Computed values

When hexagonal Co2ZrSb in P63/mmc is calculated with HSE12, the V/N is 15 Å^3/atom.

When epsilon-TiO (under biaxial strain of +1.5% in the (0001) plane) is calculated with PET-OMat-S (machine-learned potential), the V/N is 11 Å^3/atom. Experiment gives unstrained TiO (Fm-3m) a volume of 9.11 Å³/atom (diffraction).

We ran DFT (PBEsol) on monoclinic BiSnAu2In in C2/m and found that its V/N is 25 Å^3/atom.

We ran DFT (PBEsol) on Fe2InSi in P4/mmm (no spin) and found that its V/N is 12 Å^3/atom.

We ran DFT (r2SCAN) on trigonal Hg4Cd2S3Se3 in P3m1 (under biaxial strain of +2.4% in the (0001) plane) and found that its V/N is 28 Å^3/atom.

We ran DFT (PBEsol) on tetragonal In2CaO4 in I4/mmm and found that its V/N is 13 Å^3/atom.

We ran DFT (r2SCAN) on trigonal Co2Pd3Ru in P3m1 and found that its V/N is 14 Å^3/atom.

We ran MACE-MPA-0 (machine-learned potential) on tetragonal Al4Ni2PtIr in I4mm (uniaxial strain ε = +1.5% along [110]) and found that its V/N is 13 Å^3/atom.

When tetragonal FeMnV in P4/nmm is calculated with LAK (remark: doubtful), the V/N is 15 Å^3/atom.

We ran mBEEF on rhombohedral Mo3NbSc2 in R-3m and found that its V/N is 18 Å^3/atom.

When monoclinic Cr2Na2O7 in C2/m is calculated with DFT (PBEsol), the V/N is 15 Å^3/atom. In experiments on Cr2Na2O7 (P-1), the volume is 14.97 Å³/atom (diffraction).

When tetragonal Zn2Pt5Nb in I4/mmm (under biaxial strain of -1% in the (001) plane) is calculated with DFT (PBEsol), the V/N is 15 Å^3/atom.

When Ba6SiGeO2 in I-42m (-3% uniaxial strain along [110]) is calculated with PET-OMat-S (machine-learned potential), the V/N is 31 Å^3/atom.

When YZnPTe in R-3m is calculated with r²SCAN+D3(BJ), the V/N is 25 Å^3/atom.

We ran DFT (r2SCAN) on Ba2YInAg2S2Se4 in C2/m (-0.75% uniaxial strain along [100]) and found that its V/N is 26 Å^3/atom.

We ran DFT (r2SCAN) on monoclinic Lu5ScN6 in C2/m and found that its V/N is 13 Å^3/atom.

We ran hybrid DFT (HSE06) on NiAs-type AlAs (uniaxial strain ε = -1% along [0001]) and found that its V/N is 18 Å^3/atom. In the lab, unstrained AlAs (F-43m) shows a volume of 22.67 Å³/atom (diffraction).

When trigonal SnCd3Pb2S6 in P3m1 is calculated with DFT (PBEsol), the V/N is 22 Å^3/atom.

We ran r²SCAN+rVV10 on monoclinic ordered HfSe0.5Te0.25S1.25 in Cm and found that its V/N is 25 Å^3/atom.

When C6H8I4Hg2N2 in P-1 is calculated with r²SCAN+D4, the V/N is 18 Å^3/atom.

When 87R-SiC (under biaxial strain of +2.4% in the (11-20) plane) is calculated with DFT (r2SCAN), the V/N is 11 Å^3/atom. When unstrained SiC (R3m) is measured, the volume is 10.34 Å³/atom (diffraction).

We ran DFT-LDA on C6H10N22O4 in P-1 and found that its V/N is 9 Å^3/atom. Experiment gives it a volume of 10.11 Å³/atom (173 K, diffraction).

We ran SevenNet-l3i5 (machine-learned potential) on Li2InGaSe2Te2 in C2 and found that its V/N is 29 Å^3/atom.

When hexagonal Ga4ScZr in P6/mmm is calculated with BEEF-vdW, the V/N is 18 Å^3/atom.